Mg<sub>2</sub>CdGe<sub>4</sub>O<sub>7</sub> (space group No. 160) / MACE-MPA-0 (machine-learned potential) / mean atomic volume: 17 Å³ per atom
Ag<sub>2</sub>Cu<sub>2</sub>CrTe<sub>4</sub> (space group No. 12) / r2SCAN meta-GGA / crystallographic density D<sub>x</sub>: 7.379 g/cm3 / mean nearest-neighbour distance: 2.682 angstrom / a: 14.72 angstrom / lattice parameter b: 3.998 angstrom / cell parameter along the c axis: 7.875 angstrom / lattice angle β of the conventional cell: 118.5 deg
Hf<sub>4</sub>Se<sub>5</sub>S<sub>3</sub> (space group No. 6), Pm-ordered, unlike-pair fraction 50% / rVV10 / energy measured from that of the Pm ordering with an unlike-pair fraction of 54%: 0.704 meV/atom
Ti<sub>3</sub>Ni<sub>4</sub>Ge<sub>2</sub>Si<sub>2</sub> (space group No. 71), (001) biaxial strain, ε = -1% / r2SCAN meta-GGA / longest Si–neighbour distance in the first coordination sphere: 2.288 angstrom / (001) out-of-plane strain: 0.591 %
MgLa<sub>2</sub>MoO<sub>6</sub> (space group No. 148) / PBEsol+SOC / magnetic moment: 0.2 μB per atom
C<sub>28</sub>H<sub>14</sub>O<sub>6</sub> (space group No. 14) / SevenNet-0+D3(BJ) (machine-learned potential) / mean atomic volume: 10 Å³ per atom; vs lab value: volume 10.24 Å³/atom (diffraction)
SnPt<sub>3</sub>S<sub>8</sub> (space group No. 12), (100) biaxial strain, ε = -1.2% / r2SCAN+rVV10 / mean atomic volume: 20 Å³ per atom
BeCaO<sub>2</sub> (space group No. 122), (001) biaxial strain, ε = +1% / revTPSS / median of the energy distribution of optical transitions: 9.234 eV / energy difference ΔE with respect to the unstrained lattice: 1.579 meV/atom / mean in-plane stress σ<sub>∥</sub> (positive = tensile): 2.590 GPa